r2SCAN+D4 run on MnP-type IrSi in Pnma finished: enthalpy of formation = -0.75 eV atom⁻¹ [measured: formation enthalpy -127.6 kJ/mol (powder, high-temperature mixing calorimetry)]
PBE+D3 run on chalcopyrite CuGaTe2 in I-42d finished: lattice parameter along the a axis = 6.005 Å, lattice parameter c = 11.982 Å [measured: a = 6.012 Å (chalcopyrite, 298 K)]
HSEsol run on Ru2VGe in Fm-3m finished: V spin magnetic moment ms = 1.07 Bohr magnetons
r2SCAN+D4 run on β-manganese monosulfide finished: cell volume per atom = 21.0 Å3/atom [measured: volume 21.95 Å³/atom (diffraction)]
PBE+D3 run on melilite-type Ca2ZnSi2O7 finished: calculated band gap Eg = 4.17 eV
HSE06+D3 run on Cs5P5Se12 in P-4, #81 finished: enthalpy of formation = -0.72 eV atom⁻¹
CAM-B3LYP run on indium(III) fluoride in R-3c, #167, on the r2SCAN structure finished: calculated minimum direct band gap = 9.61 eV [measured: band gap 8.2 eV]
revPBE+D3 run on NiPS3 in C2/m (remark: D3 may have made this false) finished: lattice parameter along the a axis = 5.722 Å, lattice parameter b = 9.920 Å, lattice parameter c = 6.249 Å, β = 107.20 ° [measured: a = 5.808, b = 10.095, c = 6.63 Å (powder X-ray diffraction, on the paper's own axes)]
AM05 run on pyrite-type NiSe2 in Pa-3 finished: lattice parameter along the a axis = 5.821 Å [measured: a = 5.96 Å (pyrite)]
r2SCAN-L run on marcasite-type ruthenium diarsenide finished: cell volume per atom = 17.2 Å3/atom [measured: volume 16.61 Å³/atom (diffraction)]
r2SCANh run on K3SmGa3B12S12I in P6322, on the r2SCAN structure (remark: 4f levels left out) finished: calculated band gap Eg = 3.40 eV [measured: optical gap 2.35 eV (diffuse reflectance)]
HSEsol run on β-cadmium diphosphide (remark: of the electrons alone, at long wavelengths) finished: refraction index = 2.89, Δn = 0.0963 [measured: refractive index 3.281 (single crystal, at 632.8 nm, along c, 293 K)]
rev-vdW-DF2 run on scheelite calcium tungsten oxide finished: C33 = 128 GPa, C44 = 32.1 GPa, C66 = 38.8 GPa [measured: C33 135.6 GPa (4.2 K, ultrasound velocities), C44 35.2 GPa (1.5 K, ultrasound velocities), C66 38.7 GPa (tetragonal, single crystal, 298 K)]
vdW-DF3-opt2 run on KEuPSe4 in P21/m, #11 finished: Eu spin magnetic moment ms = 6.73 Bohr magnetons
HSE06+D3 run on HoPt2 in Fd-3m, #227 finished: cell volume per atom = 17.5 Å3/atom [measured: volume 18.19 Å³/atom (diffraction)]
mBJ run on wurtzite gallium(III) nitride in P63mc, #186, on the r2SCAN structure finished: calculated minimum direct band gap = 3.10 eV [measured: band gap 3.5 eV (wurtzite, 300 K)]
r2SCAN run on LiNO3 in R-3c finished: cell volume per atom = 9.5 Å3/atom
rVV10 run on spinel cobalt chromite finished: enthalpy of formation = -1.85 eV atom⁻¹ [measured: formation enthalpy -1430 kJ/mol (298 K, thermochemical tables)]
vdW-DF2 run on NbMn2 in P63/mmc, #194 finished: cell volume per atom = 14.0 Å3/atom
HSE06 run on Ag2In2GeSe6 in Cc, #9 finished: calculated band gap Eg = 1.49 eV [measured: optical gap 1.55 eV (single crystal, 300 K)]
revPBE+D3 run on dhcp lanthanum finished: orientation-averaged shear modulus G = 19.2 GPa, polycrystalline Young's modulus E = 46.2 GPa, aggregate Poisson's ratio = 0.202, C11 = 54.3 GPa, C12 = 17.4 GPa, C13 = 6.8 GPa [measured: shear modulus 15 GPa (298 K), Young's modulus 36.6 GPa (4-layer polytype, CRC handbook value), Poisson's ratio 0.28 (α, 298 K)]
LDA run on hexagonal close-packed thallium metal finished: cell volume per atom = 27.2 Å3/atom [measured: volume 28.57 Å³/atom (297 K, diffraction)]
vdW-DF2 run on BaMn2Sb2 in I4/mmm, #139 (remark: in its own antiferromagnetic order) finished: net magnetization = 0.00 μ_B/atom
r2SCAN run on PbFeO(BO3) in Pnma, #62 finished: orientation-averaged shear modulus G = 35.3 GPa, polycrystalline Young's modulus E = 90.3 GPa, aggregate Poisson's ratio = 0.280, C11 = 60.3 GPa, C12 = 39.7 GPa, C13 = 68.0 GPa